DFT results

crystal, symmetry, system, functional, result, measured
KNa2BiBr6, "R3, #146", (0001)-plane biaxial strain: -0.8%, HSE06 hybrid DFT, calculated min. direct gap 4.601 eV; E(ε) − E(0) 0.325 meV per atom; avg. in-plane stress (+ = tension) -0.190 GPa, -
ZnTe, P42/mnm, -, HSE06 hybrid DFT, calculated min. direct gap 2.338 eV, "ZnTe (cubic, F-43m): band gap 2.2 eV (298 K)"
alpha-SnS, -, at 1.5 GPa, HSE06 hybrid DFT, calculated min. direct gap 1.430 eV, "SnS (orthorhombic alpha, Pnma) at ambient pressure: smallest direct gap 1.5 eV"
ordered Ba0.5Sr0.25Ca0.25Te, "P2/m, #10", -, DFT (PBEsol), calculated min. direct gap 1.379 eV, -
CaC2-III, "C2/m, #12", -, DFT (PBEsol), calculated min. direct gap 2.584 eV, -
Sr2ScSbO6, "I4/m, #87", -, WC, calculated min. direct gap 3.796 eV, -
ordered Ge0.25Sn0.75O2, "C2/m, #12", -, TASK, calculated min. direct gap 2.585 eV, -
B2PAs, P-4m2, -, HSE06 hybrid DFT, calculated min. direct gap 2.031 eV, -
Ba2RhVO6, "Fm-3m, #225", -, DFT-LDA, calculated min. direct gap 0.193 eV, -
LiHfIrGe, "F-43m, #216", applied [001]–[110] shear of +4.5%, DFT-LDA, calculated min. direct gap 1.544 eV, -
CaTiF6, "R-3, #148", -, HSE06 hybrid DFT, calculated min. direct gap 7.133 eV, -
HgBe3S2Se2, "Pmm2, #25", "ε_biax = +1.6% in the (001) plane, all other strains zero", r2SCAN meta-GGA, calculated min. direct gap 1.844 eV, -
RbBaSrO6Cl, "R3m, #160", -, evGW0@r2SCAN, calculated min. direct gap 3.725 eV, -
Y3Sc2GaN6, "P3m1, #156", -, revPBE0, calculated min. direct gap 2.630 eV, -
Zr3SSe5, P3m1, "+2% biaxial strain in the (0001) plane, other dimensions held", WC, calculated min. direct gap 0.858 eV, -
ZrMo2O8, "C2/m, #12", applied [100]–[010] shear of +3.38%, DD-r2SCANH, calculated min. direct gap 5.484 eV, -
ZrCoAs, F-43m, "+2.4% biaxial strain in the (001) plane, other dimensions held", DFT-LDA, calculated min. direct gap 1.920 eV, -
α-CaF2, -, starting from the Immm structure, MS-PBEl, calculated min. direct gap 8.039 eV, smallest direct gap 12.1 eV (far-UV reflectance)
hexagonal ZnSe, -, at 3 GPa, PBE0, calculated min. direct gap 3.186 eV, "ZnSe (wurtzite, P63mc) at ambient pressure: band gap 2.8 eV"
AlGa2P2Sb, "Cm, #8", (100)-plane biaxial strain: -1%, TPSSh, calculated min. direct gap 1.319 eV, -
Mg2ZnO3, "P3m1, #156", at 3 GPa, DFT (PBEsol), calculated min. direct gap 1.986 eV, -
Ac4N2O3, C2/m, -, AM05, calculated min. direct gap 1.755 eV, -
Ba3Sr4O7, "Immm, #71", -, HSE06 hybrid DFT, calculated min. direct gap 3.869 eV, -
ordered Hg0.5Zn0.5Se, "Pmc2_1, #26", -, HSE06 hybrid DFT, calculated min. direct gap 0.953 eV, -
ordered In0.25Al0.75P, "P3m1, #156", -, HSE06 hybrid DFT, calculated min. direct gap 2.476 eV, -
TiRuAl2, "F-43m, #216", at 8 GPa, vdW-DF3-opt2, calculated min. direct gap 0.549 eV, -
Ba2CaWO6, "C2/m, #12", "+2% strain along [001], no Poisson relaxation", DFT-LDA, calculated min. direct gap 2.824 eV, "unstrained Ba2CaWO6 (I4/m): band gap 3.6 eV (powder, diffuse reflectance)"
NaTlCdS2, "C2/m, #12", -, TPSSh, calculated min. direct gap 1.781 eV, -
rutile SnO2, -, +3.6% [001] uniaxial strain, QSGW, calculated min. direct gap 3.608 eV, "unstrained SnO2 (tetragonal, P42/mnm): band gap 3.6 eV"
KAgC2, "P4/mmm, #123", (110)-plane biaxial strain: -2.25%, DFT (PBEsol), calculated min. direct gap 2.346 eV, -
CsNaOsO4, "I-4, #82", (100)-plane biaxial strain: -1.5%, HSE06 hybrid DFT, calculated min. direct gap 2.650 eV, -
ZnMoN2, "P6_3/mmc, #194", "ε_biax = +1.5% in the (10-10) plane, all other strains zero", TM, calculated min. direct gap 1.427 eV, -